Simulation summary

Within DFT-PBE, RbMnTe2 (space group I-4m2) is found to have a ΔE_f of -0.45 eV per atom.
Within r²SCAN+rVV10, KTlPb2S3 (space group C2/m) is found to have a calculated bandgap of 1.61 eV.
Lu2Ni3Zn14 (space group R-3m) was studied in DFT (r2SCAN), where its calculated bandgap equals 0.00 eV.
Within DFT (r2SCAN), LiCuS (space group P6_3mc) is found to have a ΔE_f of -0.81 eV per atom.
Within DFT (r2SCAN), Ba3Fe2O6 (space group Imm2) is found to have a magnetic moment per atom of 0.00 μ_B/atom.
cobalt(III) oxide (space group Pm) was studied in r²SCAN+U, where its cell volume per atom equals 9.7 Å3/atom.
YNiAl (space group P-62m) was studied in DFT (r2SCAN), where its magnetic moment per atom equals 0.00 μ_B/atom.
Ba5Mo2Tc2O15 (space group P63/mmc) was studied in r²SCAN+U, where its cell volume per atom equals 14.0 Å3/atom.
C14 MgCo2 (space group P6_3/mmc) was studied in DFT-PBE, where its magnetic moment per atom equals 0.90 μ_B/atom.
Within DFT (r2SCAN), NaLiBe2As2 (space group P4/nmm) is found to have a cell volume per atom of 15.8 Å3/atom.
Within DFT (r2SCAN), Mn5O4 (space group C222) is found to have a ΔE_f of -1.66 eV per atom.
Within G0W0@r²SCAN, Sr2GaNbO6 (space group I4/m) is found to have a minimum direct G0W0 band gap (r2SCAN starting point) of 5.42 eV and a ΔE_g (direct minus fundamental, G0W0 from r²SCAN) of 0.00 eV. In the lab, it shows a band gap of 3.8 eV (powder, diffuse reflectance).